DFT results

crystal & symmetry & system & experimental value & functional & remark & result \\
\hline
monoclinic NiHf3S6 & No. 12 & - & - & r2SCAN meta-GGA & - & net moment 0.0 μB/atom \\
bixbyite-type Zr2ON2 & No. 73 & - & - & r2SCAN meta-GGA & - & density 5.77 g/cm³; energy above competing phases 11 meV/atom; cohesive energy 7.14 eV/atom \\
monoclinic Y2Mg3ONSe3Br & No. 11 & - & - & HSE06 hybrid DFT & - & theoretical band gap 2.5 eV \\
orthorhombic MnWSb7(BF4)7F36(010) surface & No. 35 & - & - & r2SCAN+rVV10 & - & surface energy 0.0 J/m2 \\
AgBi5Ta4O18 & Cm & - & - & HSE06 hybrid DFT & - & energy of formation -2.0 eV/atom \\
tetragonal CdInF3 & No. 129 & - & - & r2SCAN+rVV10 & - & energy of formation -2.3 eV/atom \\
CsLa3SnTe3 & P21/m & - & - & HSE06 hybrid DFT & - & theoretical least direct gap 0.21 eV \\
monoclinic Ag2Ga2Te3S(20-1) surface & No. 5 & - & - & r2SCAN+rVV10 & - & surface energy 0.5 J/m2 \\
cubic RhAl(110) surface & No. 198 & - & - & r2SCAN meta-GGA & - & surface energy 2.3 J/m2 \\
α-LiGaO2(10-14) surface & - & - & - & r2SCAN+rVV10 & - & ionization energy 6.1 eV \\
monoclinic Zn9In14Te6Se24(112) surface & No. 5 & - & - & r2SCAN+rVV10 & perhaps lowered by a distortion & surface energy 0.6 J/m2 \\
orthorhombic Ta3NbNi2(131) surface & No. 65 & no spin & - & r2SCAN meta-GGA & - & work function 4.4 eV \\
triclinic ScNiPd4Pt8(12-1) surface & No. 2 & - & - & r2SCAN meta-GGA & - & adsorption energy of whole H2O in r2SCAN -1.05 eV \\
Sc2AlSi2 & P4/mbm & - & - & GGA-PBEsol & - & bulk modulus 108 GPa \\
cubic Ta4Co2N & No. 227 & - & - & r2SCAN meta-GGA & - & density 14.75 g/cm³; energy above competing phases -33 meV/atom; cohesive energy 7.18 eV/atom; states at Fermi level 0.49 per eV per atom \\
galena (PbS) & Fm-3m & - & volume 25.91 Å³/atom (150 K, diffraction) & vdW-DF3-opt2 & - & volume 26 Å³/atom \\
pyrochlore Ca2Ru2O7 & - & - & - & r2SCAN+rVV10 & - & volume 12 Å³/atom \\
PrCo2Al & Pmma & - & - & r2SCAN meta-GGA & - & volume 18 Å³/atom \\
monoclinic Zn4O(AsO4)2 & No. 14 & - & - & r2SCAN meta-GGA & - & net moment 0.0 μB/atom \\
NbIn4 & Im-3m & (110) surface & - & r2SCAN meta-GGA & - & work function 4.0 eV \\
monoclinic Fe2Pd7 & No. 12 & - & - & r2SCAN meta-GGA & - & energy of formation -0.1 eV/atom \\
tetragonal ThMn2B2C & No. 139 & - & - & r2SCAN meta-GGA & - & energy of formation -0.4 eV/atom \\
LuAuAl2 & P4/mmm & (110) surface & - & GGA-PBEsol & - & work function 3.7 eV \\
monoclinic CaSi4O9(010) surface & No. 14 & - & - & r2SCAN meta-GGA & - & surface energy 0.5 J/m2 \\
rhombohedral Be2TiO4 & No. 148 & - & - & r2SCAN meta-GGA & - & density 3.15 g/cm³; energy above competing phases 84 meV/atom; cohesive energy 6.42 eV/atom \\
trigonal LiAg3F2 & No. 164 & - & - & r2SCAN meta-GGA & - & net moment 0.0 μB/atom \\
orthorhombic GaTeCl & No. 58 & - & - & r2SCAN meta-GGA & - & bulk modulus 16 GPa \\
rhombohedral CoNi3 & No. 166 & - & - & r2SCAN meta-GGA & - & shear modulus 91 GPa; Young's modulus 240 GPa \\
tetragonal Y7InN7 & No. 139 & - & - & r2SCAN meta-GGA & - & density 5.86 g/cm³; energy above competing phases 39 meV/atom; cohesive energy 6.11 eV/atom; states at Fermi level 0.07 per eV per atom \\
rhombohedral LaLuSi2Se6 & No. 146 & - & - & r2SCAN meta-GGA & - & density 4.83 g/cm³; energy above competing phases 73 meV/atom; cohesive energy 4.57 eV/atom \\
rhombohedral KBa7MgAl12SbO24 & No. 160 & - & - & r2SCANh & - & theoretical band gap 2.0 eV \\
tetragonal Hf3Te2 & No. 139 & - & - & r2SCAN+D4 & - & energy of formation -0.7 eV/atom \\